Task: estimate the r2SCAN meta-GGA result for TiV4C5 [R-3m] (ε_biax = -2% in the (0001) plane).
Answer: lattice constant a 2.896 Å, c 36.60 Å, crystallographic density Dx 5.841 g/cc, mean nearest-neighbor separation 2.060 Å, shortest center-to-vertex distance in the C coordination polyhedron 2.043 Å and distance from C to its farthest first-shell neighbor 2.113 Å

Q: What does HSE06 hybrid DFT give for ZnCd2PbSe4 [Cm] (ε_biax = +0.8% in the (010) plane)?
A: The lattice constant a is 15.62 Å, the b-axis length is 4.259 Å, the c is 8.217 Å, the crystallographic density Dx is 5.738 g/cc, the mean nearest-neighbor separation is 2.599 Å and the shortest center-to-vertex distance in the Se coordination polyhedron is 2.466 Å.

Q: What does r2SCAN+D3(BJ)+SOC give for Si2H6Cl5SeTa [Cmc2_1] (remark: doubtful: it includes the strain energy of another functional's geometry)?
A: The E_f is -0.71 eV/atom.

Q: What does r2SCAN meta-GGA give for PbHg2BeTe4 [R3m]?
A: The reciprocal of the direction-averaged inverse hole effective mass is 0.240 m₀.

Q: What does HISS give for Pu4As3P [Pm-3m]?
A: The theoretical VBM–CBM gap is 0.00 eV.

Task: estimate the DFT (PBEsol) result for Co2Sc4Li [R-3m] (at the lattice parameters of LiSc4Ir2).
Answer: compression modulus 61 GPa

Task: estimate the rVV10 result for Sn3Cl8 [P21/c].
Answer: GH 8.49 GPa, E_VRH 22.37 GPa and Poisson's ratio (Voigt–Reuss–Hill average) 0.317

Task: estimate the r2SCAN meta-GGA result for AlCu4Sc5 [P4/mmm] (ε_[100] = +3%, uniaxial).
Answer: mean atomic volume 17.6 Å³ per atom

Task: estimate the HSE06 hybrid DFT result for V2WO6 [P4_2/mnm] (ε_[100] = -1.5%, uniaxial).
Answer: magnetization M 0.44 Bohr magnetons per atom

Task: estimate the HSE12s+SOC result for TaNb5 [P-62m].
Answer: theoretical VBM–CBM gap 0.00 eV

Task: estimate the r2SCAN meta-GGA result for V2Ir3Zn [P4/mmm].
Answer: E_f -0.50 eV/atom

Q: What does HSE06 hybrid DFT give for GaZnCo4N2 [P-6m2]?
A: The theoretical VBM–CBM gap is 0.00 eV.

Q: What does r2SCAN meta-GGA give for Cu2Fe2TeO6 [C2/m]?
A: The E_f is -0.90 eV/atom.

Task: estimate the vdW-DF result for AlB2N3 [C2/m] (at 1 GPa) (remark: doubtful).
Answer: reciprocal of the direction-averaged inverse hole effective mass 1.082 m₀

Q: What does r2SCAN meta-GGA give for MnScCsI6 [P312] (ε_biax = +3% in the (0001) plane)?
A: The theoretical VBM–CBM gap is 2.41 eV.

Task: estimate the MACE-MPA-0 (machine-learned potential) result for Ag6PO5Br [F-43m].
Answer: mean atomic volume 17.1 Å³ per atom

Task: estimate the HSE06 hybrid DFT result for beta-CuCNS [R3m].
Answer: mean atomic volume 18.0 Å³ per atom
When CuCNS (Pbca) is measured, the volume is 16.53 Å³/atom (diffraction).

Q: What does r2SCAN meta-GGA give for Rh5Ru5Cr2 [Pmmm]?
A: The E_f is 0.10 eV/atom.

Task: estimate the BEEF-vdW result for PbSi5Ge6 [P3m1] (at 0.5 GPa).
Answer: DOS within ~0.4 eV of EF 0.173 states/eV per atom

Q: What does r2SCAN meta-GGA give for AlSb [Cmcm] (remark: doubtful: it relaxed to a cell whose proportions differ from the given one's by over 8%)?
A: The mean atomic volume is 25.0 Å³ per atom.
Measurements on AlSb (F-43m) find a volume of 28.86 Å³/atom (diffraction).

Task: estimate the DFT-LDA result for Zn4NiPt5 [P4/mmm].
Answer: magnetization M 0.06 Bohr magnetons per atom

Q: What does BLYP give for Ga2AuPdCa [I-4m2] (2.5 GPa)?
A: The DOS within ~0.2 eV of EF is 0.463 states/eV per atom.

Task: estimate the DFT (PBEsol) result for SnCuNi2 [Ama2] (4 GPa).
Answer: DOS within ~0.2 eV of EF 0.569 states/eV per atom

Q: What does DFT (PBEsol) give for Sn5Mg2S5Se2 [R3m] (at the lattice parameters of Mg2Pb5S5Se2)?
A: The DOS within ~0.4 eV of EF is 0.064 states/eV per atom.